Computed values

Y2CS (R-3m, no. 166), N_C, on 1 of 7 sublattice sites / PBEsol / density of states within about 0.4 eV of the Fermi level 0.112 states/eV per atom
Co20Al3B6 (Fm-3m, no. 225), O_B, on 1 of 6 sublattice sites / PBEsol / substitution energy 1.3 eV
Hf4InSn (P4/mcc), Zr substituting for Hf, 1 in 16 / r²SCAN+rVV10 (remark: doubtful: it includes the strain energy of another functional's geometry) / substitution energy -0.2 eV
In4P3Sb (P1), Pb substituting for In (site 1 of 8), 1 in 16 / PBEsol / substitution energy 1.2 eV
YNi11Si (C2/m) / HSEsol / density of states within about 0.4 eV of the Fermi level 0.285 states/eV per atom / spin polarisation near the Fermi level -5.57 % / largest spin moment on one atom 1.005 μB
ZrTiTa2Si8 (Amm2, no. 38), neutral Ti_Si (next to 4 Si, 2 Ta and 2 Ti), 36-atom simulation cell / AM05 / density of states within about 0.4 eV of the Fermi level 0.440 states/eV per atom
NiSn3(0001) surface (P63/m, no. 176), 4.0 Å thick layer / PET-OMat-S (machine-learned potential) / surface energy 0.5 J/m²
Cs3RbF8 (Immm) / PET-MAD-S 1.6 (machine-learned potential) / volume 21 Å³ per atom
CuAl2-type FeGe2, Na_Ge, on 1 of 16 sublattice sites / PBEsol / substitution energy 1.2 eV
La2MoO6 (I41/acd, no. 142) / HSE06 / theoretical widest gap near the Fermi level 3.998 eV / theoretical gap between filled and empty levels 3.998 eV [experimental value: optical gap = 3.65 eV (at an unstated temperature, by reflection spectroscopy, on a powder)]
Ruddlesden-Popper Ba2ZrO4 (I4/mmm), Bi substituting for Ba, 1 in 10 / r2SCAN / substitution energy 5.5 eV
NbVI6 (P-31m), neutral Nb-on-I antisite, 24-atom cell / r²SCAN+rVV10 / net spin moment of the cell 6 μB / largest spin moment on one atom 2.640 μB
AgCo2GaF8 (Cmmm), Zn substituting for Ag, 1 in 4 / r²SCAN+rVV10 (remark: not the ground state) / net spin moment of the cell 23 μB / largest spin moment on one atom 2.602 μB
Tl2LiMnH6 (P-3m1, no. 164) / rev-vdW-DF2 / density of states within about 0.4 eV of the Fermi level 0.254 states/eV per atom / spin polarisation near the Fermi level -98.63 % / largest spin moment on one atom 2.074 μB
FeB2, (10-10) film, about 10 Å thick / PBEsol+DMFT / largest lasting moment of a d shell in the paramagnet 0.743 μB / largest instantaneous moment of a d shell 1.823 μB / mass enhancement of the quasiparticles 1.684
HfNb3WC5 (R3m, no. 160), neutral V_C (site 4 of 5), 40-atom simulation cell / r²SCAN+SOC / density of states within about 0.4 eV of the Fermi level 0.313 states/eV per atom
Ti5Fe4Rh(110) surface (P4/mmm, no. 123), 4.2 Å thick layer / PBEsol / mean distance to the nearest neighbour 2.366 Å / distance between the film's outermost nuclei 2.111 Å / shortest distance between two atoms 2.343 Å
Zr4InN (P2/m, no. 10), neutral V_Zr (site 3 of 5), relative to the pure elements, supercell of 24 atoms / r²SCAN+rVV10 (remark: doubtful: it includes the strain energy of another functional's geometry) / formation energy 2.2 eV
NiTa2O6 (P42/mnm), (100) surface, 9.5 Å film / r2SCAN / ionization potential 7.5 eV
YTi2S4I (P4/mmm, no. 123) / PET-OMAD-S (machine-learned potential) (remark: without LO-TO splitting) / highest zone-center phonon frequency 383 cm⁻¹
monoclinic Y4Al2O9 / PBEsol / mean electronic relative permittivity 3.721 / long-wavelength refractive index (mean over directions) 1.929 [experimental value: Y4Al2O9 (phase not stated): refractive index = 1.76 (sputtered film, middle of transparent range)]
YbAl2Si2(11-20) surface (P-3m1, no. 164), 8.3 Å thick layer / HSE06 (remark: doubtful) / theoretical smallest direct gap 1.060 eV
MgCo2V2O8 (C2/m, no. 12) / PBEsol0 / theoretical widest gap near the Fermi level 3.765 eV / theoretical gap between filled and empty levels 3.765 eV / largest spin moment on one atom 2.699 μB
Cd6Se5Te (Pmm2), neutral Te-on-Se antisite (site 2 of 3), 24-atom cell / r2SCAN / mean outward shift of the defect site's first shell of neighbours 0.129 Å / largest shift of a host atom 0.137 Å